DFT-PBE run on Sr2RuHfO6 (P4/mmm) (remark: doubtful) finished: spin polarisation near the Fermi level = -42.29 %, largest spin moment on one atom = 1.364 μB
r2SCAN+D3(BJ)-ATM run on WMoS4 (P-6m2) finished: formation energy = -1.03 eV/atom
DFT (r2SCAN) run on SbSe2Tl (#166) finished: volume = 28.8 Å³/atom [experiment: SbSe2Tl (Cmmm): volume 28.21 Å³/atom (diffraction)]
PET-OMat-S (machine-learned potential) run on Mg3S2Se (#156) finished: volume = 24.3 Å³/atom